Simulation summary

| Compound | Symmetry | Functional | Volume [Å³/atom] | experiment |
|---|---|---|---|---|
| Cu3Al3SeS5 | P31m | SOGGA | 18.6 | - |
| CuPtAl2 | Pmmm | optB88-vdW | 14.4 | - |
| SrPbF6 | R-3m | hybrid DFT (HSE06) | 14.8 | SrPbF6 (P42/mmc): volume 15.20 Å³/atom (diffraction) |
| Pb3MgS4 | Amm2 | MACE-MPA-0 (machine-learned potential) | 26.5 | - |